Simulation summary

Pt4Bi7Sb (R3); SevenNet-l3i5 (machine-learned potential) (remark: without LO-TO splitting); top zone-centre optical mode: 148 1/cm
rock salt scandium phosphide; LDA (remark: without LO-TO splitting); top zone-centre optical mode: 333 1/cm
CsCl-type TiRu, +0.8% isotropic strain within the (110) plane; PBEsol (remark: without LO-TO splitting); top zone-centre optical mode: 229 1/cm
LaFe3Si2 (P6/mmm); PBE (remark: not the ground state; without LO-TO splitting); top zone-centre optical mode: 404 1/cm
TaNb5P6 (Cm); PET-MAD-S 1.6 (machine-learned potential) (remark: without LO-TO splitting); top zone-centre optical mode: 384 1/cm
NaGe2N3 (Cmc2_1); PBE (remark: without LO-TO splitting); top zone-centre optical mode: 866 1/cm
Ge2Au2Te5 (P-3m1); rVV10 (remark: without LO-TO splitting); top zone-centre optical mode: 143 1/cm
indium monosulfide (R3m); PBE+D3(BJ) (remark: without LO-TO splitting); top zone-centre optical mode: 289 1/cm; vs lab value: InS (Pnnm): highest zone-centre phonon 317.6 cm⁻¹ (single crystal, 300 K, Raman scattering)
Pb3ZrHf2O9 (Pm); MACE-MPA-0 (machine-learned potential) (remark: without LO-TO splitting); top zone-centre optical mode: 732 1/cm
GaAlAs2 (P3m1), ε_biax = +2% in the (0001) plane, all other strains zero; PBEsol (remark: without LO-TO splitting); top zone-centre optical mode: 341 1/cm
CuBS2 (I-42d); PBEsol (remark: without LO-TO splitting); top zone-centre optical mode: 658 1/cm
rock salt lutetium bismuthide, uniaxial strain ∥ [111]: -0.8%; WC (remark: without LO-TO splitting); top zone-centre optical mode: 123 1/cm
ZrGeSi2O8 (R3m); MACE-MPA-0 (machine-learned potential) (remark: without LO-TO splitting); top zone-centre optical mode: 1099 1/cm
GeSb2S4 (I-4m2); MACE-MPA-0 (machine-learned potential) (remark: without LO-TO splitting); top zone-centre optical mode: 225 1/cm
Ba2ZrTiO6 (Fm-3m); BLYP (remark: without LO-TO splitting); top zone-centre optical mode: 721 1/cm
HfSSe (P-3m1), 4 GPa; PET-OMat-S+D3(BJ) (machine-learned potential) (remark: without LO-TO splitting); top zone-centre optical mode: 336 1/cm
Co3PtGeSi3 (R3); SevenNet-l3i5 (machine-learned potential) (remark: without LO-TO splitting); top zone-centre optical mode: 378 1/cm
MoPb2 (P6222); PBE (remark: without LO-TO splitting); top zone-centre optical mode: 150 1/cm
rhombohedral perovskite GaLaO3; r2SCAN (remark: without LO-TO splitting); top zone-centre optical mode: 719 1/cm
titanium dioxide (P3_221); rev-vdW-DF2 (remark: without LO-TO splitting); top zone-centre optical mode: 911 1/cm; vs lab value: TiO2 (P42/mnm): highest zone-centre phonon 828 cm⁻¹ (300 K, polarised Raman)
2H-gallium(II) sulfide, +2% isotropic strain within the (0001) plane; vdW-DF-C09 (remark: without LO-TO splitting); top zone-centre optical mode: 351 1/cm; vs lab value: unstrained GaS (layered hexagonal, P63/mmc): highest zone-centre phonon 359 cm⁻¹ (Raman spectroscopy)
nickel disilicide (Fm-3m); GFN1-xTB (tight binding) (remark: without LO-TO splitting); top zone-centre optical mode: 185 1/cm
Cu2ClF (P4/mmm); SevenNet-l3i5 (machine-learned potential) (remark: doubtful: it relaxed to a cell whose proportions differ from the given one's by over 8%; without LO-TO splitting); top zone-centre optical mode: 364 1/cm
NaMgAs (P4/nmm), uniaxial strain ∥ [100]: -0.5%; PBEsol (remark: without LO-TO splitting); top zone-centre optical mode: 311 1/cm